Benchmark for 1T-HfSe2 (P-3m1)

### Lattice constant a
| source | value | notes |
|---|---|---|
| rev-vdW-DF2 | 3.734 Å | calculated |
| r2SCAN+rVV10 | 3.752 Å | calculated |
| PBE+D3(BJ) | 3.715 Å | calculated |
| HSE06+D3 | 3.736 Å | calculated |
| rVV10 | 3.794 Å | calculated |
| r2SCAN+D3(BJ) | 3.744 Å | calculated |
| expt. | 3.748 Å | CdI2 type |
| expt. | 3.744 Å | CdI2 type |
| expt. | 3.75 Å | hexagonal |

### Direct gap
| source | value | notes |
|---|---|---|
| M08-SO | 4.52 eV | calculated |
| GW (G0W0 from LDA) | 2.01 eV | calculated |
| GW (G0W0 from PBE) | 2.16 eV | calculated |
| PBE0 | 2.90 eV | calculated |
| DFT (LDA) | 1.31 eV | calculated |
| mBJ | 1.99 eV | calculated |
| r2SCAN+SOC | 1.42 eV | calculated |
| DFT-PBEsol | 1.32 eV | calculated |
| DFT-PBE | 1.38 eV | calculated |
| vdW-DF-C09 | 1.29 eV | calculated |
| GW (G0W0 from PBEsol) | 2.07 eV | calculated |
| GW (G0W0 from r2SCAN) | 2.52 eV | calculated |
| DFT-r2SCAN | 1.71 eV | calculated |
| r2SCAN0 | 3.15 eV | calculated |
| expt. | 2.02 eV | smallest direct gap, 1T, reflectivity |

### Static dielectric constant
| source | value | notes |
|---|---|---|
| DFT-r2SCAN | 29.2 | calculated |
| PBE+D3(BJ) | 43 | calculated |
| r2SCAN and r2SCAN+rVV10 | 31.2 | calculated |
| expt. | 38.2 | in the basal plane, infrared reflectivity |

### Band gap
| source | value | notes |
|---|---|---|
| DD-r2SCANH with spin-orbit coupling | 1.12 eV | calculated |
| optPBE-vdW | 0.55 eV | calculated |
| vdW-DF2 | 0.78 eV | calculated |
| LDA (VWN) | 0.15 eV | calculated |
| GW (G0W0 from HSE06) | 1.26 eV | calculated |
| r2SCAN+SOC | 0.40 eV | calculated |
| GW (G0W0 from r2SCAN) | 1.50 eV | calculated |
| DFT-PBE | 0.27 eV | calculated |
| DFT-PBEsol | 0.20 eV | calculated |
| GW (G0W0 from PBEsol) | 0.87 eV | calculated |
| vdW-DF3-opt2 | 0.30 eV | calculated |
| DFT-HSE06 | 0.93 eV | calculated |
| mBJ | 0.91 eV | calculated |
| GW (G0W0 from LDA) | 0.77 eV | calculated |
| expt. | 1.1 eV | - |